Simulation summary

Crystal; Space group; Case; measured; Functional; Remark; Result
AgAs2GaZn; No. 10; -; -; PET-MAD-S 1.6 (machine-learned potential); -; lowest zone-center optical phonon frequency (negative if imaginary) -84.95 1/cm
Hf2Pd; No. 139; -; -; r²SCAN; -; "D(E) averaged from about 0.2 eV below to about 0.2 eV above EF 0.588 states/eV per atom; ⟨vF⟩ 4.942 10⁵ m/s"
As3GaIn2; No. 44; shear strain of +2.25% between the [001] and [100] directions; -; GGA-PBE; -; lowest zone-center optical phonon frequency (negative if imaginary) 51.85 1/cm
CoIrRu2; No. 156; ε_biax = +1% in the (0001) plane; -; MACE-MPA-0 (machine-learned potential); -; "total energy per atom referenced to zero strain 5.602 meV atom⁻¹; average in-plane normal stress (+ tensile, − compressive) 6.523 GPa"
3C-SiC; F-43m; +2% biaxial strain in the (111) plane; unstrained SiC (3C, F-43m): band gap = 2.42 eV (indirect, cryogenic temperature); GFN1-xTB (tight binding); -; calculated band gap 1.85 eV
H2NbO6Ta; No. 146; -; -; GGA-PBE; -; effective mass of electrons 0.78 m0
NbReS4; No. 187; -; -; GGA-PBE; -; D(E) averaged from about 0.2 eV below to about 0.2 eV above EF 0.761 states/eV per atom
α-Cl3CsPb; -; -; -; GGA-PBE; without LO-TO splitting; top zone-centre optical mode 110 1/cm
Al2SeS; R3m; -; -; PBE+D3(BJ); -; lowest zone-center optical phonon frequency (negative if imaginary) 73.41 1/cm
CsMo2O8Sc; No. 164; -; -; GGA-PBE; -; K0 23 GPa
TaWAl6; C2/m; -; -; r²SCAN+SOC; -; D(E) averaged from about 0.2 eV below to about 0.2 eV above EF 0.375 states/eV per atom
KYZr2O6; Amm2; -; -; r²SCAN; -; formation energy from the elements -3.46 eV per atom
O5V2; No. 12; -; volume = 12.42 Å³/atom (diffraction); PET-OMAD-S+D3(BJ) (machine-learned potential); -; volume per atom 11.1 Å³ per atom
NiO3Zn2; No. 164; -3% biaxial strain in (0001), no Poisson relaxation; -; PET-OMat-S (machine-learned potential); -; "total energy per atom referenced to zero strain 24.33 meV atom⁻¹; average in-plane normal stress (+ tensile, − compressive) -13.84 GPa"
Ba2HgMnS4; No. 123; ferromagnetic order; -; HSE03; -; magnetic moment per atom 0.61 μB/atom
MgO3Ti; No. 12; +4.5% biaxial strain in (001), no Poisson relaxation; unstrained MgO3Ti (R-3): band gap = 3.7 eV (298 K); HSE06; -; calculated band gap 4.50 eV
Fe2O3; No. 167; ε_biax = -3% in the (0001) plane; unstrained Fe2O3 (α (hematite), R-3c): saturation moment per atom = 0.002 μB (in a saturating field, along perpendicular to [111], weak ferromagnetic moment of canted antiferromagnet); LDA; -; magnetic moment per atom 0.40 μB/atom
fluorite HfO2; -; -; "HfO2 (P21/c): shear modulus = 109.2 GPa (powder, sonic resonance at room temperature); HfO2 (monoclinic, P21/c): Young's modulus = 240 GPa (298 K); HfO2 (phase not stated): Poisson's ratio = 0.2"; GGA-PBE; -; "Hill-averaged shear modulus GH 113.0 GPa; Hill Young's modulus EH 295.0 GPa; c11 563.8 GPa; c44 66.21 GPa; Poisson's ratio νH in the Hill approximation 0.305"
MoNbS3Se; -; 2D form, biaxial strain ε∥ = -0.5%; -; GGA-PBEsol; doubtful; vacuum work function 5.94 eV
Al2B3GaN6; No. 8; uniaxial strain ∥ [100]: +3%; -; GGA-PBEsol; -; effective mass of electrons 0.59 m0
AsB3Ga2N4; No. 160; -; -; PBE+D3(BJ); -; D(E) averaged from about 0.2 eV below to about 0.2 eV above EF 0.135 states/eV per atom
BrPV; -; 2D form, biaxial strain ε∥ = +2%; -; r²SCAN; -; "D(E) averaged from about 0.2 eV below to about 0.2 eV above EF 0.550 states/eV per atom; largest on-site spin moment 0.426 Bohr magnetons"
Br3Cl3Cs2Sn2; No. 25; ε_biax = -1.2% in the (001) plane; -; GGA-PBEsol; -; "total energy per atom referenced to zero strain 1.347 meV atom⁻¹; average in-plane normal stress (+ tensile, − compressive) -0.471 GPa"
B4Fe2NiPd; No. 6; -; -; LDA; -; volume per atom 8.1 Å³ per atom
argutite (GeO2); -; ε_biax = +1.5% in the (001) plane; -; rigid-ion Morse (force field); -; "total energy per atom referenced to zero strain 6.229 meV atom⁻¹; average in-plane normal stress (+ tensile, − compressive) 6.813 GPa"
BInNP; No. 156; -; -; GGA-PBE; without LO-TO splitting; top zone-centre optical mode 905 1/cm
TiMoN2; P63/mmc; -; -; GGA-PBEsol; doubtful: it includes the strain energy of another functional's geometry; formation energy from the elements -1.21 eV per atom
hexagonal close-packed Ru; -; at 4 GPa; Ru (P63/mmc) at ambient pressure: volume = 13.57 Å³/atom (diffraction); GFN1-xTB (tight binding); -; volume per atom 13.8 Å³ per atom
Pb4Zn2SeTe5; Pm; -1% uniaxial strain along [100]; -; PET-OMat-S (machine-learned potential); -; volume per atom 34.3 Å³ per atom
GePbSi; No. 156; -; -; MACE-MPA-0 (machine-learned potential); without LO-TO splitting; top zone-centre optical mode 359 1/cm
AlHO2; No. 59; -; -; r²SCAN+D3(BJ); -; calculated lowest direct band-gap energy E_dir 5.852 eV
AlIr3; No. 221; same cell size and shape as Ir3In; -; MACE-MPA-0 (machine-learned potential); -; lowest zone-center optical phonon frequency (negative if imaginary) 14.11 1/cm